Relaxed structures from a DFT study of Si on O's site in LaAlO3 (R-3c)

They can include metastable forms and reference structures, such as a clean host or a free molecule. Learned potentials proposed many of the starting structures, and made any amorphous part.

A periodic cell (Al40La40O119Si, charge -1, atomic moments summing to 0.6 μB), relaxed in r2SCAN:
200
Lattice="-2.6844 -4.6495 13.1107 8.0532 7.7492 8.7405 -13.4219 1.5498 4.3702" pbc="T T T"
La -5.376 0.01 3.291
O -2.852 0.014 3.289
La -0.177 0.018 3.271
O -1.307 2.242 3.281
O 1.372 2.734 3.449
Al -8.06 1.542 4.382
Al -2.708 1.58 4.394
O -9.458 0.812 5.387
La -2.682 -1.54 5.489
O -6.772 0.659 5.479
O -1.417 0.675 5.473
O -4.1 0.921 5.483
O -7.941 3.093 5.509
La -5.383 3.112 5.487
O -2.552 3.122 5.482
La -0.02 3.156 5.495
O 2.891 3.251 5.548
O 1.269 1.101 5.643
Al -5.356 0.014 6.573
Al 0.019 0.041 6.569
Al 2.687 4.706 6.599
O -1.255 -0.921 7.617
O -6.61 -0.895 7.67
O -3.937 -0.628 7.664
O -0.212 1.54 7.739
Si -10.901 1.565 7.652
La -8.037 1.557 7.676
O -5.491 1.558 7.67
La -2.687 1.57 7.668
O -3.95 3.758 7.664
O 1.4 3.757 7.659
O -6.618 4.011 7.657
O -1.283 4.024 7.68
O 4.101 4.028 7.704
La 5.369 6.212 7.654
O -9.278 3.941 7.761
Al -2.671 -1.532 8.748
Al -5.356 3.113 8.757
Al -0.004 3.117 8.766
Al -10.719 3.364 8.914
O -1.402 -2.442 9.821
La -5.375 0.016 9.845
O -2.496 0.025 9.831
La 0.009 0.018 9.842
O -13.205 0.06 9.773
O -7.963 0.052 9.795
O -4.09 2.203 9.843
O -5.217 4.662 9.842
La -2.687 4.667 9.842
O 0.183 4.673 9.825
O -1.4 6.853 9.818
O 3.955 6.858 9.839
O 6.63 7.11 9.846
O -4.083 -2.152 9.87
La -10.688 -0.03 9.929
O 1.274 2.217 9.859
O -6.758 2.464 9.865
O -1.414 2.509 9.89
La -8.025 4.667 9.858
La 2.685 4.658 9.852
O 1.283 7.118 9.852
O -9.423 2.406 10.035
Al -5.356 -3.076 10.944
Al -2.68 1.566 10.941
Al 2.689 1.563 10.95
Al -5.373 6.219 10.923
Al 0.01 6.2 10.923
Al 5.347 6.196 10.931
Al -8.047 1.589 10.967
O -5.602 7.8 11.929
La -13.408 -1.531 12.021
La -8.044 -1.545 12.041
O -5.536 -1.547 12.046
La -2.683 -1.538 12.031
O -0.159 -1.51 11.997
O -9.307 0.635 12.046
O -3.952 0.634 12.008
O 1.418 0.659 12.019
O -11.999 0.902 12.039
O -6.632 0.884 12.014
O -1.27 0.935 12.047
La -5.381 3.109 12.037
O -2.875 3.092 12.042
La 0.013 3.111 12.027
O 2.538 3.107 12.043
O -6.645 5.311 12.024
O -1.268 5.255 11.962
O 4.084 5.31 12.02
O -3.973 5.559 12.02
O 1.419 5.553 12.031
La -2.677 7.749 12.005
O -0.124 7.747 12
O -3.952 -3.699 12.067
O -10.879 -1.57 12.078
La -10.717 3.127 12.06
O -8.127 3.09 12.134
Al -10.73 0.007 13.144
Al -5.362 0.002 13.12
Al 0.008 0.029 13.116
Al -2.681 4.615 13.09
Al -8.05 4.663 13.147
Al 2.692 4.659 13.124
Al -5.361 9.279 13.105
O -4.123 8.176 13.988
O -2.46 6.098 14.105
La -10.73 -3.094 14.22
O -7.895 -3.082 14.213
La -5.371 -3.078 14.205
O -9.464 -0.894 14.231
O -4.083 -0.918 14.184
O -12.144 -0.622 14.227
O -6.777 -0.631 14.233
O -1.404 -0.64 14.209
O -10.574 1.565 14.221
La -8.043 1.567 14.231
O -5.211 1.556 14.204
La -2.687 1.555 14.221
O 0.181 1.556 14.219
La 2.703 1.562 14.222
O -1.386 3.717 14.19
O -6.769 3.776 14.247
O 3.977 3.768 14.208
O -9.46 4.021 14.25
O -4.095 3.999 14.239
O 1.297 4.009 14.226
O -7.912 6.21 14.222
La -5.402 6.157 14.196
La 0.026 6.202 14.209
O 2.846 6.213 14.217
O -2.488 -3.126 14.273
Al -2.709 7.5 15.149
Al -13.417 -1.531 15.287
Al -8.057 -1.539 15.32
Al -2.675 -1.509 15.335
Al -5.374 3.102 15.329
Al 0.024 3.098 15.304
O -4 6.595 16.235
O -1.225 6.884 16.284
O -14.696 -2.422 16.382
O -9.33 -2.448 16.41
O -12.004 -2.175 16.393
O -6.657 -2.187 16.414
La -10.73 0.017 16.405
O -8.222 -0.005 16.417
La -5.379 0.008 16.405
O -2.924 0.085 16.352
La 0.039 0.058 16.405
O -6.651 2.152 16.376
O -1.273 2.209 16.387
O -9.324 2.456 16.415
O -3.973 2.482 16.429
O 1.441 2.454 16.4
La -2.642 4.616 16.401
O -0.076 4.585 16.444
La -8.059 4.663 16.414
La 2.69 4.658 16.404
O 5.204 4.671 16.409
O -6.671 7.085 16.411
O -5.608 4.584 16.483
Al -8.05 1.552 17.496
Al -2.694 1.57 17.491
Al 2.71 1.578 17.491
Al -5.354 6.192 17.474
Al 0.012 6.185 17.476
La -13.416 -1.474 18.499
O -12.13 0.674 18.562
O -6.788 0.657 18.589
O -1.418 0.689 18.581
O -9.456 0.903 18.588
O -4.101 0.924 18.606
O 1.295 0.975 18.618
O -7.886 3.122 18.579
La -5.364 3.117 18.584
O -2.527 3.12 18.581
La 0.007 3.123 18.586
O 2.869 3.139 18.582
O -4.078 5.329 18.596
O 1.287 5.34 18.6
O -1.38 5.546 18.619
O -6.761 5.61 18.634
Al -10.73 0.033 19.695
Al -5.379 0.019 19.686
Al -8.038 4.676 19.686
Al -2.676 4.65 19.688
O -10.831 1.621 20.737
La -8.054 1.568 20.771
O -5.532 1.564 20.772
La -2.687 1.563 20.776
O -0.161 1.564 20.787
O -3.952 3.743 20.755
O -9.298 3.783 20.77
O 1.415 3.751 20.759
O -6.628 4.027 20.776
O -1.266 4.005 20.782
Al -5.364 3.112 21.853
Al 0.001 3.11 21.867
O -9.457 2.195 22.916
O -6.775 2.468 22.948
La -8.042 4.664 22.949
O -5.203 4.666 22.944

A periodic cell (Al40La40O119Si, charge +1, atomic moments summing to 0.6 μB), relaxed in r2SCAN:
200
Lattice="-2.6844 -4.6495 13.1107 8.0532 7.7492 8.7405 -13.4219 1.5498 4.3702" pbc="T T T"
La -5.346 -0.008 3.285
O -2.831 -0.007 3.306
La -0.144 -0.018 3.273
O -1.284 2.21 3.283
O 1.41 2.683 3.39
Al -13.423 1.536 4.403
Al -7.988 1.625 4.353
Al -2.698 1.563 4.388
O 1.302 0.941 5.427
La -2.695 -1.557 5.486
O -6.845 0.706 5.523
O -1.414 0.655 5.465
O -4.116 0.921 5.482
La -5.338 3.135 5.479
O -2.546 3.111 5.467
La -0.011 3.126 5.475
O 2.872 3.198 5.541
O -9.753 1.106 5.962
Al 0.021 -0.001 6.526
Al -5.365 0.006 6.571
Al -2.679 4.653 6.579
Al 2.681 4.688 6.597
Si -10.725 1.542 7.395
O -6.653 -0.895 7.643
O -1.261 -0.927 7.607
O -3.949 3.743 7.641
O 1.403 3.748 7.641
O -6.617 3.967 7.644
O -3.956 -0.665 7.652
O -5.463 1.537 7.696
O -0.136 1.537 7.653
La -7.896 1.624 7.724
La -2.673 1.553 7.66
O -9.271 3.944 7.716
O -1.279 3.988 7.667
O 4.089 4.021 7.688
O 2.499 6.2 7.71
La 5.368 6.214 7.663
Al -2.675 -1.542 8.746
Al 0.007 3.113 8.743
Al -5.327 3.123 8.763
Al -10.702 3.356 8.822
O -13.215 0.014 9.745
O -1.401 -2.431 9.838
O -7.958 0.047 9.769
O -2.513 0.028 9.805
La 0.004 0.013 9.82
O 1.276 2.225 9.832
O -5.224 4.687 9.808
La -2.676 4.66 9.845
O 0.179 4.696 9.8
La 2.676 4.65 9.842
O -4.079 -2.158 9.885
La -10.713 -0.07 9.892
La -5.365 -0.001 9.854
O -4.076 2.232 9.851
O -9.452 2.314 9.883
O -6.75 2.471 9.87
O -1.398 2.483 9.863
La -8.024 4.69 9.858
O -1.404 6.892 9.875
O 3.935 6.867 9.857
O 6.604 7.12 9.854
O 1.259 7.176 9.943
Al -5.363 -3.085 10.948
Al -8.066 1.566 10.936
Al -2.68 1.559 10.93
Al 2.677 1.563 10.925
Al -5.372 6.208 10.932
Al 5.34 6.19 10.932
Al -0.019 6.206 10.961
O -1.281 5.208 11.937
La -8.048 -1.552 12.037
La -2.707 -1.536 12.015
O -0.147 -1.508 11.999
O -9.338 0.629 11.993
O -3.968 0.618 11.983
O 1.398 0.67 11.983
O -12.01 0.88 12.004
O -6.656 0.869 12.009
O -1.282 0.917 12.023
La -10.738 3.107 12.025
La -5.376 3.094 12.03
La 0.008 3.109 12.008
O 2.536 3.104 12.039
O -6.664 5.292 12.003
O 4.068 5.31 12.016
O -3.987 5.511 12.015
O 1.387 5.555 12.047
O -5.544 7.756 12.02
La -2.746 7.753 12.011
O -3.957 -3.738 12.053
O -10.894 -1.576 12.068
O -5.53 -1.566 12.068
O -8.198 3.084 12.067
O -2.865 3.062 12.069
O -0.271 7.738 12.209
Al -10.735 0.002 13.121
Al -5.368 0.002 13.12
Al 0.004 0.074 13.091
Al -8.078 4.647 13.12
Al -2.683 4.613 13.092
Al 2.682 4.66 13.121
O -2.432 6.181 14.007
La -10.747 -3.084 14.2
O -7.874 -3.061 14.18
La -5.368 -3.08 14.209
O -9.451 -0.875 14.212
O -4.077 -0.896 14.196
O -12.127 -0.638 14.247
O -1.394 -0.627 14.202
La -2.69 1.549 14.212
O -10.593 1.567 14.183
La -8.053 1.555 14.208
O -5.2 1.575 14.169
O 0.157 1.586 14.189
La 2.7 1.568 14.219
O -6.778 3.767 14.207
O -1.39 3.763 14.218
O 3.97 3.788 14.215
O -9.468 4.008 14.232
O 1.297 4.014 14.239
La -5.466 6.125 14.182
O -7.935 6.207 14.202
La 0.044 6.161 14.235
O 2.814 6.235 14.194
O -4.174 8.228 14.199
O -2.501 -3.106 14.259
O -6.767 -0.611 14.252
O -4.085 4.022 14.276
Al -13.422 -1.539 15.293
Al -8.048 -1.545 15.304
Al -2.68 -1.517 15.33
Al -5.391 3.085 15.322
Al 0.02 3.097 15.304
Al -2.819 7.297 15.268
O -4.046 6.46 16.244
O -9.327 -2.493 16.348
O -6.68 2.112 16.33
O -1.329 6.823 16.336
O -14.7 -2.437 16.409
O -6.65 -2.21 16.402
O -8.237 -0.042 16.446
La -5.371 0.002 16.395
O -2.898 0.042 16.381
La -10.721 0.054 16.378
La 0.041 0.081 16.406
O -1.292 2.198 16.377
O -9.351 2.422 16.398
O -3.998 2.425 16.433
O 1.425 2.416 16.388
La -8.089 4.643 16.407
O 5.211 4.646 16.435
La 2.688 4.651 16.414
O -6.674 7.059 16.395
O -12.036 -2.214 16.459
O -5.667 4.524 16.506
La -2.636 4.503 16.45
O -0.069 4.569 16.47
Al -8.052 1.548 17.486
Al -2.695 1.531 17.505
Al 2.709 1.577 17.493
Al -5.39 6.133 17.482
Al -0.001 6.175 17.487
La -13.431 -1.294 18.454
O -7.895 3.133 18.547
O -10.594 -1.507 18.56
O -12.104 0.746 18.553
O -6.764 0.68 18.591
O -1.402 0.673 18.576
O -9.432 0.927 18.614
O -4.082 0.902 18.628
O 1.293 0.957 18.626
La -5.38 3.086 18.595
O -2.528 3.1 18.58
La 0.018 3.116 18.608
O 2.848 3.147 18.56
O -4.091 5.293 18.604
O 1.296 5.356 18.605
O -1.376 5.526 18.651
O -6.774 5.601 18.65
Al -10.706 0.05 19.683
Al -2.688 4.63 19.699
Al -8.047 4.667 19.686
O 1.4 3.73 20.742
O -5.517 1.535 20.813
La -2.696 1.549 20.783
O -10.81 1.598 20.775
La -8.053 1.573 20.775
O -3.963 3.729 20.767
O -9.311 3.773 20.756
O -6.644 3.986 20.777
O -1.293 3.98 20.805
La -5.374 6.197 20.76
Al -5.367 3.107 21.872
Al -0.011 3.113 21.883
O -5.217 4.679 22.944
O -9.449 2.239 22.954
O -6.765 2.48 22.991
La -8.054 4.666 22.958

A periodic cell (Al40La40O119Si, charge +3, atomic moments summing to 0.6 μB), relaxed in r2SCAN:
200
Lattice="-2.6844 -4.6495 13.1107 8.0532 7.7492 8.7405 -13.4219 1.5498 4.3702" pbc="T T T"
O -2.803 -0.02 3.295
La -0.076 0.004 3.266
O -1.296 2.195 3.258
O 1.377 2.493 3.394
Al -7.986 1.611 4.344
Al -2.688 1.542 4.371
La -5.311 3.109 5.441
O 2.948 3.261 5.426
O -6.799 0.695 5.509
O -1.402 0.666 5.461
O -4.09 0.89 5.465
O 1.269 0.949 5.522
O -2.564 3.108 5.453
La -0.084 3.147 5.495
O -9.633 1.13 5.895
Al -5.31 -0.04 6.539
Al 0 -0.006 6.559
Al 2.69 4.685 6.588
Si -10.362 1.809 7.266
O -9.569 3.286 7.512
O -6.637 -0.893 7.639
O -1.275 -0.948 7.598
O -3.944 -0.716 7.627
O 1.405 3.696 7.59
O -3.989 3.766 7.618
La -7.704 1.444 7.746
O -5.376 1.509 7.691
La -2.683 1.539 7.658
O -0.166 1.514 7.693
O -6.72 3.884 7.653
O -1.293 3.968 7.654
O 4.089 3.987 7.678
O 2.494 6.169 7.733
La 5.368 6.203 7.658
Al -2.673 -1.569 8.723
Al 0.008 3.1 8.738
Al -5.323 3.118 8.761
Al -10.837 3.316 9.018
O -1.397 -2.436 9.807
O -13.226 0.036 9.773
O -7.952 0.032 9.778
O -2.534 0.022 9.792
La -0.004 0 9.818
O 1.29 2.223 9.839
O -4.062 2.251 9.85
La -2.671 4.646 9.833
La 2.693 4.648 9.843
O -5.251 4.677 9.789
O 0.189 4.693 9.768
O 3.963 6.871 9.846
O -4.072 -2.174 9.88
La -10.706 -0.045 9.891
La -5.325 -0.031 9.882
O -9.511 2.301 9.912
O -6.741 2.428 9.868
O -1.387 2.483 9.876
La -7.98 4.661 9.901
O -1.394 6.892 9.855
O 6.652 7.102 9.86
O 1.272 7.172 9.938
Al -2.671 1.56 10.925
Al -5.364 6.196 10.923
Al -0.005 6.196 10.941
Al 5.368 6.189 10.928
Al -8.062 1.549 10.951
O -1.274 5.211 11.926
La -2.729 7.73 11.944
O -3.971 -3.783 12.024
O -10.875 -1.572 12.039
La -8.041 -1.561 12.031
La -2.747 -1.535 11.975
O -0.149 -1.511 11.957
O -9.331 0.623 11.997
O -3.973 0.618 11.972
O 1.411 0.648 12
O -6.653 0.843 12.009
O -12.011 0.871 12.02
O -1.286 0.888 12.016
La -5.356 3.079 12.031
La 0.011 3.098 11.999
O 2.55 3.082 12.048
O -6.657 5.284 11.991
O 4.09 5.291 12.001
O -3.975 5.492 11.993
O 1.396 5.529 12.031
O -5.512 7.725 12.036
La 2.72 7.734 12.005
O -5.506 -1.586 12.062
O -2.846 3.048 12.073
La -10.728 3.087 12.119
O -8.176 3.069 12.069
O -0.257 7.721 12.204
Al -10.729 -0.01 13.112
Al -5.368 -0.005 13.121
Al 0.006 0.067 13.086
Al -8.06 4.643 13.125
Al -2.671 4.61 13.08
Al 2.702 4.64 13.109
Al -5.379 9.272 13.114
O -2.443 6.187 14.016
O -7.868 -3.064 14.151
La -5.361 -3.097 14.2
O -2.539 -3.105 14.21
O -9.445 -0.876 14.21
O -4.071 -0.877 14.199
O -12.116 -0.659 14.228
O -1.384 -0.665 14.21
La -8.033 1.55 14.212
La -2.688 1.547 14.195
O -10.588 1.564 14.183
O -5.205 1.579 14.157
O 0.138 1.567 14.177
La 2.69 1.572 14.194
O -6.757 3.784 14.209
O -1.38 3.772 14.209
O 3.979 3.768 14.207
O -9.449 3.998 14.238
O 1.309 3.988 14.236
La -5.441 6.146 14.178
La 0.07 6.129 14.197
O -7.908 6.21 14.188
O 2.818 6.208 14.174
La 5.381 6.183 14.201
O -4.09 8.311 14.207
O -6.757 -0.621 14.251
O -4.066 4.03 14.255
Al -13.422 -1.557 15.224
Al -2.759 7.396 15.2
Al -8.041 -1.557 15.29
Al -2.695 -1.543 15.323
Al -10.731 3.103 15.312
Al -5.364 3.098 15.302
Al 0.013 3.086 15.294
O -9.329 -2.51 16.319
La -10.709 0.028 16.343
O -6.656 2.158 16.335
O -3.963 6.762 16.343
O -1.315 6.928 16.322
O -14.721 -2.442 16.35
O -12.051 -2.24 16.424
O -6.656 -2.229 16.395
O -8.22 -0.042 16.444
La -5.369 0.004 16.382
O -2.839 0.001 16.4
La -0.034 0.069 16.389
O -1.297 2.2 16.364
O -9.338 2.409 16.395
O -3.978 2.412 16.402
O 1.404 2.352 16.369
La -2.655 4.546 16.43
La -8.051 4.639 16.4
O -5.537 4.608 16.44
O -0.082 4.584 16.445
La 2.689 4.625 16.401
O 5.196 4.585 16.437
O -6.642 7.072 16.387
Al -2.691 1.538 17.495
Al 2.674 1.525 17.493
Al -8.039 1.556 17.483
Al -5.362 6.185 17.483
Al 0 6.162 17.485
La -13.551 -1.304 18.256
O -10.544 -1.493 18.487
O -7.871 3.135 18.52
O -2.542 3.114 18.548
O 2.857 3.143 18.504
O -12.128 0.675 18.58
O -6.757 0.683 18.571
O -1.399 0.685 18.582
O -4.078 0.89 18.609
O -9.421 0.957 18.645
La -5.364 3.095 18.574
La 0.008 3.104 18.598
O -4.075 5.321 18.58
O 1.298 5.35 18.595
O -1.384 5.539 18.615
O -6.757 5.584 18.624
O 1.294 0.993 18.666
Al -10.671 0.001 19.591
Al -5.376 0.009 19.677
Al -8.05 4.633 19.664
Al -2.682 4.636 19.675
Al 2.685 4.635 19.668
O -9.359 3.656 20.695
O -3.97 3.736 20.735
O 1.396 3.708 20.713
La -5.368 6.184 20.736
La -8.026 1.55 20.765
O -5.505 1.53 20.794
La -2.693 1.553 20.772
O -6.663 3.954 20.759
O -1.293 3.963 20.778
O -10.977 1.365 20.862
Al -5.365 3.099 21.842
Al -0.003 3.102 21.869
O -9.453 2.223 22.942
La -8.065 4.645 22.933
O -5.222 4.663 22.908
La -2.682 4.655 22.922
O -6.761 2.459 22.974

A periodic cell (Al40La40O119Si, charge +5, atomic moments summing to 0.5 μB), relaxed in r2SCAN:
200
Lattice="-2.6844 -4.6495 13.1107 8.0532 7.7492 8.7405 -13.4219 1.5498 4.3702" pbc="T T T"
O -2.779 0.007 3.247
La -0.149 -0.002 3.271
O -1.306 2.24 3.27
O 1.35 2.48 3.341
Al -7.944 1.632 4.325
Al -2.681 1.548 4.366
O -1.388 0.666 5.434
O -4.049 0.841 5.437
O -7.773 3.117 5.441
La -5.233 3.152 5.392
O -6.732 0.686 5.455
O 1.267 0.923 5.5
O -2.569 3.096 5.486
O 2.994 3.126 5.475
La -0.103 3.155 5.503
O -9.678 1.181 5.976
Al -5.252 -0.07 6.502
Al -0.02 0.001 6.563
Al 2.703 4.661 6.569
O -9.618 3.228 7.457
O -1.303 -0.907 7.605
O -6.681 -0.822 7.609
La -7.433 1.558 7.641
O -5.252 1.556 7.64
O 1.403 3.725 7.59
O -3.969 3.828 7.639
La 5.364 6.215 7.649
O -3.967 -0.724 7.662
Si -9.972 1.542 7.654
La -2.656 1.542 7.661
O -0.149 1.534 7.665
O -6.687 3.943 7.697
O -1.287 3.978 7.673
O 4.08 4.023 7.695
O -9.615 -0.142 7.845
Al -2.66 -1.569 8.731
Al 0.015 3.1 8.74
Al 8.03 7.732 8.73
Al -7.95 -1.562 8.83
Al -5.247 3.172 8.795
Al -10.935 3.33 8.892
O -9.669 1.91 9.329
O -1.352 -2.434 9.788
O -13.287 0.005 9.808
O -2.527 0.007 9.823
La -0.003 -0.011 9.835
O -4.033 2.241 9.839
O 1.313 2.205 9.806
O -6.729 2.418 9.835
La 2.699 4.648 9.827
La -2.629 4.659 9.848
O 0.186 4.672 9.804
O 3.972 6.85 9.809
O -1.366 6.891 9.841
O 6.653 7.062 9.843
O -4.032 -2.214 9.878
O -7.775 -0.018 9.86
La -5.243 -0.039 9.897
O -1.361 2.457 9.872
La -7.945 4.71 9.879
O -5.193 4.667 9.86
O 1.291 7.15 9.915
La -10.856 -0.166 10.029
Al -2.65 1.567 10.934
Al -5.341 6.211 10.933
Al 0.013 6.205 10.938
Al 5.357 6.181 10.911
Al -7.953 1.471 10.963
O -9.366 0.678 11.915
O -8.294 3.093 11.854
La -2.698 7.75 11.922
O -10.885 -1.574 12.044
O -5.521 -1.538 12.001
La -2.702 -1.545 12.002
O -0.143 -1.53 11.99
O -3.961 0.654 11.985
O 1.41 0.656 12.004
O -1.275 0.902 12.045
La -5.309 3.1 12.043
O -2.832 3.098 12.037
La 0.016 3.095 12.003
O 2.557 3.1 12.006
O -6.667 5.3 11.98
O -1.271 5.274 11.961
O 4.075 5.322 11.99
La 2.741 7.743 11.977
O -5.533 7.753 11.998
O -3.982 -3.75 12.058
La -8.024 -1.572 12.052
O -12.052 0.864 12.063
O -6.636 0.925 12.098
La -10.772 3.093 12.117
O 1.395 5.548 12.052
O -3.961 5.563 12.077
O -0.229 7.756 12.179
Al -10.727 -0.004 13.134
Al -5.345 0.006 13.128
Al 0.018 0.029 13.101
Al -8.076 4.631 13.082
Al -2.649 4.638 13.106
Al 2.716 4.638 13.095
O -9.391 -0.862 14.145
O -6.754 3.724 14.108
La -10.722 -3.089 14.177
O -7.855 -3.082 14.176
La -5.352 -3.091 14.186
O -2.554 -3.123 14.233
O -4.055 -0.9 14.162
O -1.369 -0.677 14.216
O -6.724 -0.644 14.246
O -10.579 1.543 14.199
La -8.038 1.543 14.226
La -2.664 1.549 14.187
O 0.172 1.533 14.229
O -5.154 1.555 14.212
La 2.701 1.572 14.184
O -1.363 3.732 14.162
O 4.003 3.755 14.169
O -9.433 3.95 14.193
O 1.324 3.972 14.227
La -5.478 6.141 14.163
La 0.122 6.139 14.15
O -7.911 6.166 14.211
O -2.364 6.176 14.184
O 2.836 6.171 14.197
La 5.4 6.167 14.197
O -4.11 8.361 14.165
O -12.075 -0.683 14.27
O -4.052 4.024 14.253
Al -2.883 7.513 15.143
Al -13.407 -1.551 15.274
Al -8.024 -1.546 15.277
Al -2.702 -1.533 15.304
Al -10.726 3.096 15.301
Al -5.362 3.094 15.291
Al 0.008 3.125 15.285
O -9.33 -2.46 16.291
O -6.666 2.191 16.32
O -0.199 4.794 16.337
O -4.022 6.811 16.319
O -14.73 -2.431 16.351
O -6.662 -2.212 16.418
La -10.713 0.027 16.357
O -8.203 -0.012 16.407
La -5.346 0.023 16.366
O -2.829 0.037 16.359
La -0.025 0.106 16.365
O -1.288 2.265 16.38
O -9.344 2.43 16.409
O -3.979 2.454 16.444
O 1.376 2.456 16.429
La -2.692 4.547 16.409
La -8.062 4.636 16.387
O -5.563 4.632 16.379
La 2.731 4.621 16.392
O 5.223 4.602 16.407
O -6.681 7.079 16.41
O -12.051 -2.234 16.495
Al -2.674 1.544 17.494
Al 2.687 1.54 17.486
Al -8.028 1.569 17.473
Al -5.391 6.174 17.464
La -13.537 -1.394 18.383
O -1.358 0.632 18.524
O -6.718 0.691 18.539
O -7.86 3.115 18.545
O -4.054 5.303 18.538
O 1.351 5.263 18.519
O -12.101 0.618 18.56
O -9.389 0.942 18.628
O -4.041 0.864 18.608
O 1.313 0.931 18.626
La -5.361 3.091 18.572
O -2.508 3.089 18.587
La 0.019 3.086 18.601
O 2.893 3.094 18.559
O -6.737 5.54 18.619
O -1.364 5.566 18.576
Al -10.638 0.022 19.575
Al -5.356 0.025 19.684
Al -8.042 4.629 19.654
Al -2.672 4.613 19.676
Al 2.707 4.629 19.665
O -9.378 3.698 20.683
O 1.396 3.746 20.715
O -3.971 3.759 20.734
O -10.979 1.416 20.802
La -7.998 1.577 20.758
O -5.48 1.56 20.77
La -2.679 1.55 20.775
O -0.186 1.553 20.776
O -6.673 3.96 20.793
O -1.282 4 20.786
La -5.409 6.167 20.775
Al -5.346 3.102 21.845
Al 0.006 3.104 21.857
O -9.415 2.196 22.89
La -8.05 4.647 22.948
O -5.2 4.654 22.945
O -6.724 2.443 22.984

A periodic cell (Al16La16O47Si), relaxed in r2SCAN with forces of up to 0.27 eV/Å left:
80
Lattice="-5.3688 3.0997 8.7405 -5.3688 -3.0997 -8.7405 0 -6.1993 8.7405" pbc="T T T"
La -5.417 -3.084 -5.423
O -6.749 -2.431 -3.368
O -5.218 -4.658 -3.276
O -4.085 -2.106 -3.178
Al -5.364 -3.07 -2.208
O -6.73 -3.891 -1.162
O -5.481 -1.485 -1.192
La -5.364 -6.195 -1.109
La -8.021 -1.561 -1.097
La -2.715 -1.554 -1.079
O -4.051 -3.779 -1.029
Al -5.389 -0.028 -0.003
O -6.665 -5.616 0.909
O -9.324 -0.953 0.929
O -6.621 -1.03 0.99
O -3.951 -0.845 0.964
O -3.973 -5.424 1.103
O -7.917 -3.299 1.136
La -5.352 -3.135 1.052
O -2.568 -3.133 1.118
O -1.259 -0.82 1.092
O -5.182 -7.832 1.279
Al -7.99 -1.778 2.09
Al -2.639 -1.541 2.146
Al -5.374 -6.166 2.195
O -5.556 -4.533 3.089
O -9.426 -2.489 3.136
La -2.677 -4.539 3.224
O -4.024 -2.303 3.225
La -5.219 -0.085 3.192
O -2.717 0.063 3.161
O -6.773 -6.929 3.26
La -8.06 -4.678 3.262
O -6.719 -2.359 3.369
O -1.365 -2.232 3.36
Si -7.964 0.1 3.363
O -4.145 -6.515 3.542
Al -5.368 -3.136 4.342
Al -2.856 -7.343 4.449
Al -2.714 1.543 4.358
O -6.967 0.499 4.878
O -3.999 -4.009 5.315
O -9.374 -3.983 5.363
La -2.671 -1.557 5.438
O -4.072 0.718 5.429
La -5.474 -6.167 5.517
O -6.688 -3.928 5.505
O -1.297 -3.848 5.493
La -8.06 -1.689 5.481
O -8.016 -6.279 5.551
O -5.25 -1.645 5.552
O -2.466 -6.214 5.726
Al -8.082 -4.676 6.568
Al -2.681 -4.612 6.58
Al -5.313 -0.063 6.571
O -5.562 1.62 7.413
O -2.834 -3.008 7.501
O -6.774 -0.723 7.512
O -9.453 -5.403 7.627
O -4.093 -5.351 7.648
O -8.159 -3.063 7.575
La -5.363 -3.126 7.642
O -6.771 -5.36 7.75
O -4.06 -0.66 7.772
O -1.367 -5.222 7.854
Al -2.677 -1.599 8.705
Al -8.045 -1.532 8.698
Al -10.721 -6.186 8.752
O -6.637 -2.365 9.652
La -2.688 -4.644 9.839
La -8.028 -4.548 9.787
O -3.985 -2.425 9.829
La -5.354 -0.012 9.844
O -5.379 -4.741 9.948
Al -5.398 -3.086 10.928
O -5.445 -1.476 11.906
O -4.094 -3.808 12.112
O -6.827 -3.563 12.054
Al -5.351 -0.004 13.073
La -5.349 -3.066 14.157

A periodic cell (Al16La16O47Si), relaxed in r2SCAN with forces of up to 0.19 eV/Å left:
80
Lattice="-5.3688 3.0997 8.7405 -5.3688 -3.0997 -8.7405 0 -6.1993 8.7405" pbc="T T T"
La -5.578 -3.158 -5.497
Al -8.04 -1.574 -4.338
O -3.996 -2.32 -3.482
O -5.177 -4.701 -3.323
O -6.742 -2.488 -3.286
Al -5.336 -3.162 -2.227
La -5.348 -6.224 -1.1
O -6.607 -4.058 -1.14
O -3.926 -3.756 -1.13
La -8.047 -1.577 -1.074
O -5.458 -1.557 -1.131
La -2.646 -1.557 -1.059
Al -10.707 -0.04 0.038
Al -5.374 -0.006 0.05
O -6.747 -5.664 1.05
O -4.086 -5.365 1.036
O -7.798 -3.24 1.021
O -9.489 -1.159 0.979
La -5.331 -3.154 1.105
O -2.608 -3.128 1.109
O -4.143 -0.926 1.123
O -1.449 -0.707 1.07
O -5.173 -7.846 1.218
O -6.877 -0.673 1.207
Al -8.096 -1.885 2.109
Al -5.328 -6.225 2.212
Al -2.726 -1.572 2.187
O -5.5 -4.647 3.216
O -9.33 -2.721 3.172
O -6.62 -7.07 3.336
La -8.005 -4.739 3.305
La -2.633 -4.59 3.294
O -6.635 -2.368 3.25
O -3.961 -2.42 3.319
O -1.305 -2.256 3.278
Si -8.258 0.031 3.25
La -5.359 -0.006 3.342
O -2.794 -0.001 3.261
O -3.902 -6.6 3.421
Al -10.702 -3.15 4.364
Al -5.364 -3.146 4.363
Al -2.547 -7.472 4.495
O -7.915 -6.26 5.533
La -5.346 -6.209 5.468
O -9.422 -4.034 5.486
O -4.078 -4.016 5.464
O -6.724 -3.868 5.481
O -1.381 -3.777 5.49
La -7.992 -1.641 5.505
O -5.284 -1.579 5.489
La -2.698 -1.581 5.481
O -4.042 0.828 5.482
O -6.718 0.762 5.57
O -2.546 -6.177 5.676
Al -8.022 -4.69 6.58
Al -2.669 -4.629 6.617
Al -5.358 0.011 6.584
O -8.135 -3.098 7.625
O -2.843 -3.085 7.618
O -5.494 1.592 7.618
O -9.3 -5.53 7.71
O -3.961 -5.49 7.749
O -6.633 -5.337 7.703
O -1.244 -5.243 7.749
La -5.361 -3.123 7.661
O -6.631 -0.875 7.683
O -3.956 -0.675 7.665
Al -8.045 -1.551 8.728
Al -2.656 -1.615 8.722
La -2.707 -4.663 9.846
La -8.049 -4.541 9.764
O -6.755 -2.424 9.836
O -4.068 -2.274 9.836
La -5.402 -0.083 9.841
O -5.292 -4.683 9.936
Al -5.347 -3.094 10.978
O -5.498 -1.549 12.019
O -3.919 -3.777 12.054
O -6.548 -3.775 12.195
La -5.304 -3.104 14.257
